Compound	Symmetry	System	Functional	Computed band gap [eV]	measured
C$_{3}$Ge$_{2}$	R$\bar{3}$m	at 1.5 gigapascals	rVV10	0.0	-
ordered CdTe$_{0.5}$S$_{0.5}$	P4/mmm	-	DFT-HSE06	0.0	-
WMoS4	Pm	-1% biaxial strain in the (001) plane	PBE+D3(BJ)	0.9	unstrained WMoS4 (alloy, P63/mmc): band gap 1.4 eV (photoluminescence at ambient conditions)
Al$_{4}$InN$_{6}$Sc	Cm	-	PBE0	4.9	-